PBEsol run on SnSi3 in R3m finished: lowest optical phonon frequency at Γ (imaginary shown as negative) = 47.38 cm-1
HSE06 run on In3Ga2N4As in R3m, +1.5% [0001] uniaxial strain finished: mean atomic volume = 16 Å³/atom
r²SCAN run on NiAgBi2 in P-3m1 finished: theoretical VBM–CBM gap = 0.0 eV
N12 run on HgZn3SeTe3 in R3m finished: lowest optical phonon frequency at Γ (imaginary shown as negative) = 23.70 cm-1
PBEsol run on YScAs in P4/nmm finished: ρλ figure of merit for basal-plane transport = 12.71 10⁻¹⁶ Ω m², Poisson's ratio ν_H in the Hill approximation = 0.221, polycrystalline longitudinal elastic wave velocity v_l = 5.542 km s⁻¹, polycrystalline transverse sound velocity = 3.317 km s⁻¹, θ_D from the mean sound velocity = 393.0 K
PET-MAD-S 1.6 (machine-learned potential) run on Sn2PbSi5 in Cm (remark: without LO-TO splitting) finished: highest optical phonon frequency at Γ = 479 cm-1
r²SCAN run on Hf3TiO8 in C2/m finished: smallest first-neighbour distance of oxygen = 1.979 Å, longest O bond length in the first coordination shell = 2.100 Å
vdW-DF3-opt1 run on Ba2LiMgAu4Zn4 in C2/m (remark: doubtful: it includes the strain energy of another functional's geometry) finished: ΔE_f = -0.5 eV/atom
PBEsol run on CaAuAgIn in F-43m finished: B_0 = 72 GPa
PBEsol run on HgZn3S2Se2 in Pm, +3% [100] uniaxial strain finished: mean atomic volume = 23 Å³/atom
MACE-MPA-0 (machine-learned potential) run on ScInAl2O6 in P-3m1 finished: shear modulus (VRH average) = 94.66 GPa, VRH Young's modulus = 242.9 GPa, single-crystal elastic constant C11 = 289.8 GPa, single-crystal elastic constant C12 = 137.9 GPa, single-crystal elastic constant C13 = 131.6 GPa, single-crystal elastic constant C33 = 299.5 GPa
LDA run on NaLaRuH6 in F-43m, sheared by +4.5% between the [001] and [110] axes finished: theoretical smallest valence-to-conduction band gap at the same k-point = 2.310 eV
vdW-DF2 run on Ag2CdGeSe3Te in Cm, biaxially strained by -0.8% in the (010) plane finished: mean atomic volume = 31 Å³/atom
LDA run on NaAgO2 in C2/c finished: hole effective mass (harmonic mean over directions) = 2.582 m0, shear modulus (VRH average) = 18.71 GPa, VRH Young's modulus = 49.61 GPa, Poisson's ratio ν_H in the Hill approximation = 0.326, polycrystalline longitudinal elastic wave velocity v_l = 3.861 km s⁻¹
PBEsol run on HfNb5C3N3 in P3m1 finished: electron-phonon resistivity at 300 K = 50 uOhm cm
Tersoff (force field) run on 2H-SiC in P63mc, -1.5% biaxial strain in the (11-20) plane finished: mean atomic volume = 10 Å³/atom [observed: unstrained SiC (P63mc): volume 10.34 Å³/atom (diffraction)]
PBEsol+D3(BJ) run on cinnabar (mercury sulfide) in P3_221, biaxially strained by +1% in the (0001) plane finished: theoretical VBM–CBM gap = 1.4 eV [observed: unstrained HgS (P3221): band gap 2.0 eV]
LDA run on MoVSe4 in P-6m2 finished: maximum site-projected spin moment = 0.629 μ_B
PBEsol run on LaTi2PdAu in I4mm finished: theoretical VBM–CBM gap = 0.0 eV
r²SCAN run on Cs2LiAlCl6 in Fm-3m finished: unit cell dimension a = 10.10 Å, mass density = 3.307 g/cc, average nearest-neighbour interatomic distance = 2.633 Å, smallest first-neighbour distance of lithium = 2.693 Å, longest Li bond length in the first coordination shell = 2.693 Å
r2SCAN+D4 run on MgSeO4 in I-4, +1.5% biaxial strain in the (001) plane finished: one-third of the trace of the high-frequency dielectric tensor = 2.099, zero-frequency electronic refractive index (directional average) = 1.449, extraordinary minus ordinary refractive index = 0.000
r²SCAN run on Be4Se3O in P-43m finished: theoretical smallest valence-to-conduction band gap at the same k-point = 2.184 eV
HSEsol+SOC run on TaZn3 in P4/mmm finished: mean atomic volume = 15 Å³/atom
PET-OMAD-S (machine-learned potential) run on Ga5P2As2Sb in R3m, +0.5% biaxial strain in the (10-10) plane finished: mean atomic volume = 23 Å³/atom
PBEsol run on Ti2TaSi2 in P4/mbm finished: B_0 = 177 GPa
AM05 run on NaSr2SbO in P4/mmm finished: mean atomic volume = 24 Å³/atom
HSE06 run on Rb2Cu2HfS4 in C222, +1.5% [001] uniaxial strain (remark: without LO-TO splitting) finished: highest optical phonon frequency at Γ = 389 cm-1
GFN1-xTB (tight binding) run on BN in P-6m2, +1% uniaxial strain along [0001] finished: lowest optical phonon frequency at Γ (imaginary shown as negative) = 11.58 cm-1
r²SCAN run on Ge3SiC4 in Pm finished: lowest optical phonon frequency at Γ (imaginary shown as negative) = 116.1 cm-1
EAM (force field) run on W2NiAl3 in R-3m (remark: doubtful: it relaxed to a cell whose proportions differ from the given one's by over 8%) finished: mean atomic volume = 15 Å³/atom
PET-OMat-S (machine-learned potential) run on CsMgBeCl5 in P1 finished: ΔE_f = -1.9 eV/atom
HSE06 run on FeIn2Si in P63/mmc (remark: doubtful: it relaxed to a cell whose proportions differ from the given one's by over 8%) finished: average DOS within approximately ±0.2 eV of the Fermi level = 0.372 states/eV per atom, spin polarisation in the vicinity of the Fermi level = -7.63 %, maximum site-projected spin moment = 2.969 μ_B